Simulation summary

trigonal Ni5Cu3Al4 (P3m1), at 20 GPa by EAM (force field) → atomic volume 11.3 Å3/atom
simple cubic antimony, at 1 GPa by PET-OMat-S (machine-learned potential) → atomic volume 29.1 Å3/atom [experiment: Sb (Pm-3m) at ambient pressure: volume 31.55 Å³/atom (diffraction)]
rhombohedral Ge2TeSe (R3m), -3% biaxial strain in the (0001) plane by DFT (PBEsol) → atomic volume 23.3 Å3/atom
cubic InSrH3 (Pm-3m), on the lattice of LiSrH3 by DFT (PBEsol) (remark: without LO-TO splitting) → highest Γ-point phonon frequency 1430 cm-1
orthorhombic AlBAs2 (Pmm2) by rev-vdW-DF2 → atomic volume 21.7 Å3/atom
trigonal PbSi2CGe2 (P3m1), on the lattice of SnSi2CGe2 by TPSS → calculated bandgap 0.00 eV
tetragonal Ba4PbTi5O15 (P4/mmm), -1.5% uniaxial strain along [110] by DFT (r2SCAN) → atomic volume 12.6 Å3/atom
tetragonal zirconia, -3% biaxial strain in the (100) plane by DFT (PBE) → energy relative to the unstrained structure 18.88 meV/atom, average in-plane stress (tensile positive) -8.943 GPa
trigonal PbGe5 (P3m1) by MACE-MPA-0 (machine-learned potential) → enthalpy of formation 0.13 eV atom⁻¹
LaAl3O6 (R3) by MACE-MPA-0 (machine-learned potential) → G_VRH 95.41 GPa, Young's modulus E in the Hill approximation 244.8 GPa, C11 364.7 GPa, C12 133.3 GPa, C13 90.80 GPa, C33 339.0 GPa
Pb2ZrSnO6 (P4/mmm) by DFT (PBEsol) → conduction-band effective mass 0.28 m0
InAu2Sb (P-6m2) by DFT (r2SCAN) → calculated bandgap 0.00 eV
orthorhombic Zr4CN3 (Cmmm), -2% uniaxial strain along [001] by PET-OMAD-S (machine-learned potential) → energy relative to the unstrained structure 5.133 meV/atom, uniaxial tensile stress (negative in compression) -6.831 GPa
rhombohedral AgAuCd2As2 (R3m) by DFT (PBE) → D_calc 8.415 g/cm^3, average nearest-neighbor distance 2.787 Å, a-axis length 4.561 Å, c lattice constant 22.32 Å, average nearest-neighbor distance at the 4-coordinate As site 2.792 Å
hexagonal La2Y2Si3 (P-6m2) by PET-OMAD-S (machine-learned potential) → atomic volume 30.5 Å3/atom
trigonal TaVCN (P3m1), +3% biaxial strain in the (10-10) plane by DFT (PBEsol) → density of electronic states g(E) within roughly 0.2 eV on either side of the Fermi level 0.712 states/eV per atom, ⟨vF⟩ 2.705 10⁵ m/s, energy relative to the unstrained structure 37.44 meV/atom, average in-plane stress (tensile positive) 19.37 GPa
MgHgZnTe3 (P3m1), -4.5% biaxial strain in the (0001) plane by DFT (PBE) → a-axis length 4.351 Å, c lattice constant 11.57 Å, D_calc 5.893 g/cm^3, average nearest-neighbor distance 2.728 Å, shortest Mg nearest-neighbour distance 2.748 Å, longest Mg bond length in the first coordination shell 2.805 Å
HfMoN2 (P-6m2) by optB88-vdW → atomic volume 12.7 Å3/atom
orthorhombic Li2NiFeF7 (Imma) by PBE+U → highest spin magnetic moment among all atomic sites 4.420 μ_B
LaIrSi3 (I4mm), -3% biaxial strain in the (001) plane, other dimensions held by PET-OMat-S (machine-learned potential) (remark: without LO-TO splitting) → highest Γ-point phonon frequency 408 cm-1
trigonal Ti2S3Se (P3m1) by PBE+D3(BJ) → enthalpy of formation -1.21 eV atom⁻¹
bcc iron, +2.25% uniaxial strain along [110] by DFT (PBEsol) → net magnetic moment μ 2.16 μB/atom [experiment: unstrained Fe (Im-3m): saturation moment per atom 2.219 μB (0 K)]
rhombohedral Sc2InGaO6 (R-3), R-3 order with 100% unlike pairs by DFT (PBEsol) → conduction-band effective mass 0.48 m0
rhombohedral InGa2P3 (R3), at 3 GPa by revPBE → conduction-band effective mass 0.11 m0